{"formula": "Mn₂SbBi", "sg": "P6̄m2", "xc": "PBEsol", "remark": "doubtful: it includes the strain energy of another functional's geometry", "formation energy [eV/atom]": 0.20}
{"formula": "Mn₂Sb (dimanganese antimonide)", "sg": "P4/nmm", "xc": "PBE", "remark": "not the ground state; doubtful: it includes the strain energy of another functional's geometry", "formation energy [eV/atom]": 0.11, "lab value": "formation enthalpy = -27 kJ/mol (give or take 0.015, at 298 K, by direct synthesis calorimetry)"}
{"formula": "HfZrGeTiO₈", "sg": "I4̄", "xc": "PBE", "formation energy [eV/atom]": -2.91}
{"formula": "Mo₂WCoSi₈", "sg": "Immm", "xc": "LDA", "remark": "doubtful: it includes the strain energy of another functional's geometry", "formation energy [eV/atom]": -0.41}
{"formula": "B2 NiAl", "sg": "Pm3̄m", "xc": "PET-OMat-S (machine-learned potential)", "formation energy [eV/atom]": -0.66, "lab value": "formation enthalpy = -28.3 kcal/mol (CsCl type, 298 K)"}
{"formula": "ordered Al₁.₅In₄.₅S₇", "sg": "Pm", "xc": "PBEsol", "formation energy [eV/atom]": -0.63}
{"formula": "SiC", "sg": "Pmma", "xc": "r2SCAN+rVV10", "remark": "doubtful: it includes the strain energy of another functional's geometry", "formation energy [eV/atom]": 0.14, "lab value": "SiC (cubic, beta, F-43m): formation enthalpy = -0.338 eV/atom (298.15 K)"}
{"formula": "Al₂NiPt", "sg": "Pmn2₁", "xc": "PBEsol", "remark": "doubtful: it includes the strain energy of another functional's geometry", "formation energy [eV/atom]": -0.77}
{"formula": "InGaS2", "sg": "P3m1", "case": "sheet, 1 layer", "xc": "r2SCAN+D3(BJ)", "remark": "doubtful: it includes the strain energy of another functional's geometry", "formation energy [eV/atom]": -0.70}
{"formula": "ordered NbBr₁.₅Cl₂.₅", "sg": "P1", "xc": "r2SCAN+D3(BJ)-ATM", "formation energy [eV/atom]": -1.46}
{"formula": "ordered In₀.₆₂₅Ga₀.₁₂₅Al₀.₂₅P₀.₇₅As₀.₂₅", "sg": "Cm", "xc": "SevenNet-l3i5 (machine-learned potential)", "formation energy [eV/atom]": -0.32}
{"formula": "AgTe₂Se", "sg": "I4/mmm", "xc": "WC", "remark": "doubtful: it includes the strain energy of another functional's geometry", "formation energy [eV/atom]": -0.03}
{"formula": "ZrSiC2", "sg": "R3m", "xc": "PBE", "remark": "doubtful: it includes the strain energy of another functional's geometry", "formation energy [eV/atom]": -0.01}
{"formula": "Mo₃NbSe₈", "sg": "Pmm2", "xc": "LDA", "formation energy [eV/atom]": -0.74}
{"formula": "ordered W₁.₅Mo₀.₅S₃O", "sg": "Cm", "xc": "r2SCAN", "remark": "doubtful: it includes the strain energy of another functional's geometry", "formation energy [eV/atom]": -1.16}
{"formula": "Pt2Cu2TeS3", "sg": "I4/mmm", "xc": "PBE", "remark": "doubtful: it includes the strain energy of another functional's geometry", "formation energy [eV/atom]": 0.03}
{"formula": "ordered PbHf₀.₅Ti₀.₅O₃", "sg": "P4mm", "xc": "PBEsol", "formation energy [eV/atom]": -2.54}
{"formula": "Pt4SSe4Te3", "sg": "Pm", "xc": "MACE-MPA-0 (machine-learned potential)", "remark": "doubtful: it includes the strain energy of another functional's geometry", "formation energy [eV/atom]": -0.10}
{"formula": "NbTa₂Na₃O₉", "sg": "P3̄m1", "xc": "MACE-MPA-0 (machine-learned potential)", "formation energy [eV/atom]": -2.72}
{"formula": "GaAl3As4", "sg": "Cc", "xc": "r2SCAN", "remark": "doubtful: it includes the strain energy of another functional's geometry", "formation energy [eV/atom]": -0.59}
{"formula": "Sn3GeSi4C8", "sg": "R3m", "xc": "PET-MAD-S 1.6 (machine-learned potential)", "formation energy [eV/atom]": 0.29}
{"formula": "ordered Zr₀.₅Ti₀.₅O₂", "sg": "P2₁/m", "xc": "MACE-MPA-0 (machine-learned potential)", "formation energy [eV/atom]": -3.29, "lab value": "ZrTiO4 (alloy, Pbcn): formation enthalpy = -2024 kJ/mol (298.15 K, oxide-melt solution calorimetry)"}
{"formula": "TiCdCu₂S₄", "sg": "I4̄2m", "xc": "r2SCAN", "remark": "doubtful: it includes the strain energy of another functional's geometry", "formation energy [eV/atom]": -0.88}
{"formula": "ordered BiSbS₁.₅Se₁.₅", "sg": "Pm", "xc": "r2SCAN+rVV10", "remark": "doubtful: it includes the strain energy of another functional's geometry", "formation energy [eV/atom]": -0.38}
{"formula": "Sc₄AlYN₆", "sg": "Cm", "xc": "PBE", "formation energy [eV/atom]": -1.66}
{"formula": "ordered GaP₀.₄As₀.₆", "sg": "Imm2", "xc": "PBEsol+D3(BJ)", "remark": "doubtful: it includes the strain energy of another functional's geometry", "formation energy [eV/atom]": -0.29}
{"formula": "Co3NiCu", "sg": "Imm2", "xc": "PBE", "formation energy [eV/atom]": 0.06}
{"formula": "Cd₃S₂Se", "sg": "Cm", "xc": "PBE", "formation energy [eV/atom]": -0.64}
{"formula": "Sn₃Ge₄C", "sg": "P4̄3m", "xc": "PBEsol", "formation energy [eV/atom]": 0.40}
{"formula": "Ga₆In₆TeS₂Se₉", "sg": "P31m", "xc": "PBE+D3(BJ)", "formation energy [eV/atom]": -0.49}
{"formula": "In2Ga2P3Bi", "sg": "Cm", "xc": "r2SCAN", "remark": "doubtful: it includes the strain energy of another functional's geometry", "formation energy [eV/atom]": -0.25}
{"formula": "ScAlN2", "sg": "P4/mmm", "xc": "PBE", "formation energy [eV/atom]": -1.39}